r²SCAN run on AgSbP14 (Pnma, no. 62) finished: net magnetization = 0.00 μB/atom
r²SCAN run on NaTaO2 (P-6m2, no. 187) finished: calculated Eg^dir = 2.14 eV
at 0 K, the Pockels tensor run on Li2GeI4 (Pnma, no. 62) finished: maximum clamped Pockels coefficient r^S = 0.00 pm/V, best-direction ratio of clamped n³r to the dielectric constant along the field = 0.00 pm/V, highest clamped EO figure of merit n³r = 0.00 pm/V
at 0 K, r2SCAN run on CsAgI2 (Cmc21, no. 36) finished: maximum clamped Pockels coefficient r^S = 3.38 pm/V, highest clamped EO figure of merit n³r = 24.5 pm/V, largest clamped electro-optic figure of merit n³r/ε with ε along the field = 2.05 pm/V
r²SCAN run on BaCu2S2 (I4/mmm, no. 139) finished: high-frequency dielectric constant ε∞ (r2SCAN) = 8.45
PBE, from the optical spectrum run on Ba2Zn3Se (R-3m), wavelength: 633, thickness: 10 finished: plasma frequency of the Drude term = 4.06 eV
anisotropic Eliashberg theory in PBEsol run on rock salt niobium monocarbide (Fm-3m, no. 225) finished: Tc (aniso. Eliashberg) = 11.7 K [expt.: superconducting temperature 11.5 K (by magnetic susceptibility, on a single crystal)]
PBEsol run on HfBeSi (P63/mmc, no. 194) finished: line resistivity at 8 nm linewidth and 300 K (square cross-section) = 55.9 μΩ-cm
optB86b-vdW run on BiSnBr (P3m1, no. 156) finished: net magnetization = 0.00 μB/atom
r²SCAN run on LiPt3BeZn (P4mm, no. 99) finished: volume per atom = 12.6 Å³ per atom
r2SCAN+U run on Li3Fe2O5 (C2/m, no. 12) finished: heat of formation = -1.89 eV atom⁻¹
r²SCAN run on Li3Pt2 (R-3m, no. 166) finished: ρph(300 K) along the best-conducting direction (r2SCAN) = 3.40 μΩ-cm, ratio of the largest to the smallest principal resistivity calculated with r2SCAN = 7.41, ρph(77 K) from Ziman's formula with r2SCAN = 0.74 μΩ-cm, phonon-limited temperature coefficient of resistivity α (r2SCAN, 300 K) = 0.374 % per K, τ_Drude (300 K, r2SCAN) = 23.9 fs, plasma energy ħω_p (r2SCAN) = 6.55 eV
r²SCAN run on SrPt9Sb2P3 (P63/mmc, no. 194) finished: volume per atom = 18.9 Å³ per atom
HSE06 run on Sr2InTaO6 (I4/m, no. 87) (remark: without LO-TO splitting) finished: highest optical phonon frequency at Γ = 841 cm⁻¹
r²SCAN run on TaW3B4 (Pmm2) finished: volume per atom = 10.6 Å³ per atom
the Bethe-Salpeter equation (on r2SCAN's bands, from G0W0's gap) run on HfGeO4 (hafnium germanate) (I41/a, no. 88), gap: G0W0 finished: calculated first bright exciton energy (based on the G0W0 gap) = 6.43 eV